Compound, Space group, Case, Method, Remark, Result, observed
Ti2SnC, R3m, at the lattice parameters of Ti2GaC, DFT (r2SCAN), -, lowest optical phonon frequency at Γ (imaginary shown as negative) 120.2 cm^-1, -
BaS3, Aea2, "uniaxially strained by +2.4% along [010], zero transverse strain", DD-PBE0+SOC, -, theoretical minimum direct band gap 2.714 eV, "BaS3 (P-421m): optical gap = 2.6 eV (give or take 0.1, at room temperature, from a Tauc plot of transmittance, on a polycrystalline film)"
PbCdSSe, P63mc, at 1 GPa, hybrid DFT (HSE06), -, theoretical band gap Eg 1.65 eV, -
ScHf4Ti, Amm2, -, hybrid DFT (HSE06), -, atomic volume 22.0 Å³ per atom, -
Hf3Ru2Ni, P4/mmm, -, SevenNet-l3i5 (machine-learned potential), -, elastic stiffness coefficient c44 26.82 GPa; Poisson's ratio from the Hill-averaged bulk and shear moduli 0.412; polycrystalline longitudinal elastic wave velocity vl 4.178 km/s; transverse wave speed cT in a polycrystalline solid 1.613 km/s; θD from the mean sound velocity 211.9 K, -
MgAgCu2, I-4m2, -, PET-OMAD-S (machine-learned potential), without LO-TO splitting, highest Γ-point phonon frequency 286 cm^-1, -
In3AuBi4, I-42m, -, PET-OMAD-S (machine-learned potential), without LO-TO splitting, highest Γ-point phonon frequency 137 cm^-1, -
Hf3ZrCN3, Pm-3m, -0.8% (110) biaxial strain, hybrid DFT (HSE06), -, atomic volume 11.7 Å³ per atom, -
Au7Co, Fm-3m, -, hybrid DFT (HSE06), not the ground state, DOS near EF (about ±0.2 eV) 0.270 states/eV per atom; spin polarization near the Fermi level 0.03 %; max. atomic spin moment ms 2.112 μ_B, -
TiZnGa2, P4/mmm, -, MS2, -, DOS near EF (about ±0.2 eV) 0.272 states/eV per atom; ⟨vF⟩ 7.067 10⁵ m/s, -
EuC2, I4/mmm, -, DFT (PBEsol), -, DOS near EF (about ±0.2 eV) 2.200 states/eV per atom; ⟨vF⟩ 0.702 10⁵ m/s; spin polarization near the Fermi level 94.32 %; max. atomic spin moment ms 6.492 μ_B, -
AgIn3As2Se2, P-4m2, -, DFT (r2SCAN), -, mass density 5.572 g/cc; nearest-neighbor distance averaged over all atoms 2.637 Å; lattice parameter along the a axis 4.289 Å; c 12.32 Å; average of the 4 shortest interatomic distances from the In site 2.636 Å, -